Computed values

PBEsol gives a freestanding sheet of ordered GaTe$_{0.25}$Se$_{0.25}$S$_{0.5}$ (uniaxial strain ε$_{xx}$ = +1.5%, x ∥ shortest lattice vector) an in-plane transverse strain of -0.375 %.

r2SCAN gives BaSrCd2 [R3m] (on the lattice of BaSrZn2) a stiffness matrix element C44 of 2.55 GPa.

PET-OMat-S (machine-learned potential) gives FeAcNaH$_{6}$ [P3m1] a stiffness matrix element C44 of 14.62 GPa, a ν (Hill average) of 0.264, a v$_{L}$ (polycrystal) of 3.900 km s⁻¹, a v$_{t}$ (polycrystal) of 2.208 km s⁻¹ and an elastic Debye temperature θ$_{D}$ of 333.5 K.

r2SCAN+SOC gives NbTi$_{2}$Hf$_{2}$N$_{5}$ [R-3m] (under biaxial strain of +2.4% in the (0001) plane) a DOS within ~0.2 eV of E$_{F}$ of 0.366 states/eV per atom.

evGW0@r2SCAN predicts that In$_{2}$MgSe$_{2}$Te$_{2}$ [C2] (under biaxial strain of -2.4% in the (001) plane) has a computed bandgap of 2.22 eV.

r2SCAN gives PbCdSTe [R3m] (at 0.5 GPa) a cell length a of 4.249 Å, a length of lattice vector c of 41.44 Å, a calculated density of 7.372 g/cc and an avg. NN distance r$_{NN}$ of 2.948 Å.

LDA gives Re$_{3}$Ir [Pm-3m] (remark: doubtful) a DOS within ~0.2 eV of E$_{F}$ of 0.682 states/eV per atom and a mean Fermi speed of 5.616 10⁵ m/s.

PBEsol predicts that Ni$_{5}$PdPtCo [P4/mmm] (uniaxially strained by -0.5% along [110]) has a magnetic moment of 0.70 μB/atom.

WC predicts that BaLuTe2Br [P4/mmm] has an E$_{form}$ of -1.63 eV per atom.

HSE06+D3 predicts that Kr [Fm-3m] (P = 4.5 GPa) has a computed bandgap of 9.05 eV. When Kr (solid, Fm-3m) at ambient pressure is measured, the band gap is 11.7 eV (20 K, optical absorption).

EAM (force field) gives Ni$_{3}$Pd$_{7}$ [C2/m] a volume of 13.8 Å³ per atom.

SOGGA gives ordered CaMg$_{0.5}$Hg$_{0.5}$As$_{2}$ [I-4m2] (remark: doubtful: it includes the strain energy of another functional's geometry) an E$_{form}$ of -0.62 eV per atom.

r2SCAN gives chalcopyrite GaCuTe$_{2}$ (uniaxially strained by +1% along [110]) a m$_{h}$* (harmonic average over directions) of 0.167 mₑ, an E(ε) − E(0) of 0.630 meV/atom and a σ (uniaxial, tension positive) of 0.739 GPa. In experiments on GaCuTe2 (I-42d), the hole mass is 0.65 m_e (powder, doped, 300 K, density-of-states mass from measured Seebeck and Hall data).

PBEsol gives B2 MnNi (under biaxial strain of +0.5% in the (001) plane) a volume of 11.8 Å³ per atom. As measured, unstrained MnNi (Pm-3m) has a volume of 13.23 Å³/atom (diffraction).

r2SCAN gives ordered Ge$_{2.5}$Si$_{2.5}$C [Cm] (under uniaxial strain of +2.4% in the [010] direction, other dimensions fixed) an avg. NN distance r$_{NN}$ of 2.152 Å, a shortest Si nearest-neighbour distance of 1.977 Å and a longest Si bond length in the first coordination shell of 2.485 Å.

MACE-MPA-0 (machine-learned potential) gives Al$_{4}$CuCo$_{2}$Mo [R-3m] a volume of 12.8 Å³ per atom.

r2SCAN gives BaB$_{2}$O$_{4}$ [R3c] (uniaxially strained by +2% along [0001]) a static relative permittivity of 7.8. Experimentally, unstrained BaB2O4 (β, R3c) has a static permittivity of 8.1 (single crystal, along c, unclamped (constant stress)).

r2SCAN predicts that Au$_{2}$MgF$_{8}$ [I422] (remark: doubtful: two programs disagree under PBEsol) has a computed minimum direct band gap of 2.061 eV.

PBEsol predicts that Pb$_{4}$Mn [Fmmm] (remark: not the ground state) has a DOS within ~0.4 eV of E$_{F}$ of 0.657 states/eV per atom and a maximum local spin moment of 3.284 μ_B.

HSE06 gives Ba6Pt5O15 [R32] (on the lattice of Ba6Ni5O15) (remark: doubtful: a missing or small moment may come from starting with too little spin, or none) a computed minimum direct band gap of 1.169 eV.

r2SCAN gives Zr2BiAs [R-3m] a stiffness matrix element C13 of 78.68 GPa, a stiffness matrix element C33 of 158.8 GPa, a stiffness matrix element C44 of 77.53 GPa, a ν (Hill average) of 0.276, a v$_{L}$ (polycrystal) of 4.555 km s⁻¹ and a v$_{t}$ (polycrystal) of 2.532 km s⁻¹.

PBEsol gives ordered Cd$_{2}$Se$_{0.5}$S$_{0.5}$Po [Ama2] a computed bandgap of 0.00 eV.

PET-OMat-S (machine-learned potential) gives Au$_{6}$BBi$_{2}$ [Fm-3m] (using the Pd$_{6}$BBi$_{2}$ cell parameters) a G$_{VRH}$ of 11.01 GPa, a modulus of elasticity (Hill average) of 32.48 GPa, a stiffness matrix element C11 of 260.4 GPa, a stiffness matrix element C12 of 190.2 GPa, a stiffness matrix element C44 of 3.70 GPa and a ν (Hill average) of 0.475.

GAM predicts that In$_{2}$Pd$_{5}$Mg [I4/mmm] has an E$_{form}$ of -0.56 eV per atom.

WC predicts that NdIr2Cd [Pmma] (on the lattice of NdCo2Cd) has a DOS within ~0.2 eV of E$_{F}$ of 5.697 states/eV per atom.

PBEsol+DMFT gives Ni$_{5}$PdFeMn [Amm2] a highest long-lived on-site d-electron moment in the paramagnetic (PM) phase of 3.649 μ_B and a max. instantaneous d moment of 3.786 μ_B.

TASK predicts that InCd$_{2}$LiSe$_{4}$ [I-42m] (under biaxial strain of -3% in the (001) plane) has a computed bandgap of 2.43 eV.

PBEsol predicts that PtCo$_{3}$Fe$_{2}$ [P-3m1] has a volume of 11.6 Å³ per atom.

vdW-DF2 gives SrB$_{2}$MnO$_{6}$ [R-3] (moments aligned ↑↑↓) a maximum local spin moment of 2.698 μ_B and a relative total energy (ferromagnetic start = 0) of 2.985 meV per Mn atom.

HSE06 predicts that Zn4AlGaO7 [P63/mmc] has a computed bandgap of 3.04 eV.

HSE06 gives CoPbCsH$_{6}$ [Cm] a computed minimum direct band gap of 3.171 eV.

r2SCAN predicts that Ag$_{2}$Pt$_{9}$Cr [P4/mmm] (spin-unpolarized) has a volume of 15.2 Å³ per atom.